NaAsSe2 (Pbca): calculated and measured properties

Volume: calculated: vdW-DF3-opt2 25.69 Å³/atom; PBE0 27.47 Å³/atom; DFT (r2SCAN) 26.74 Å³/atom; r2SCAN0 26.75 Å³/atom; DFT (PBEsol) 25.55 Å³/atom; vdW-DF-cx 25.86 Å³/atom; BLYP 30.77 Å³/atom; DFT-LDA 23.82 Å³/atom; OFR2 25.5 Å³/atom; r2SCAN-L 26.62 Å³/atom; RPBE 31.33 Å³/atom; PBE+D3 24.89 Å³/atom; hybrid DFT (HSE06) 27.55 Å³/atom; DFT (PBE) 27.98 Å³/atom | lab: 26.13 Å³/atom (diffraction)